DFT results

crystal & symmetry & method & volume [Å³/atom] & measured \\
\hline
GeSi$_3$ & C2/m, monoclinic & MACE-MPA-0 (machine-learned potential) & 21.1 & - \\
SrCaSTe & R3m & PET-OMAD-S (machine-learned potential) & 28.7 & - \\
Ti$_2$Cu$_{12}$AlNi intermetallic & Fmm2, orthorhombic & MACE-MPA-0 (machine-learned potential) & 12.6 & - \\
Hf2Zr3Si2N3 & Immm & PBEsol & 14.6 & - \\
wurtzite CuCl & P63mc & PET-OMAD-S+D3(BJ) (machine-learned potential) & 17.8 & volume 21.25 Å³/atom (diffraction) \\
NbW$_2$V$_3$C$_3$ (niobium tungsten vanadium carbide) & R3, rhombohedral & PET-OMat-S (machine-learned potential) & 12.1 & - \\
HfSnSi$_2$O$_8$ & I$\bar{4}$m2, tetragonal & PBE & 11.0 & - \\
VSnO4 & Cmmm & PBEsol & 10.9 & - \\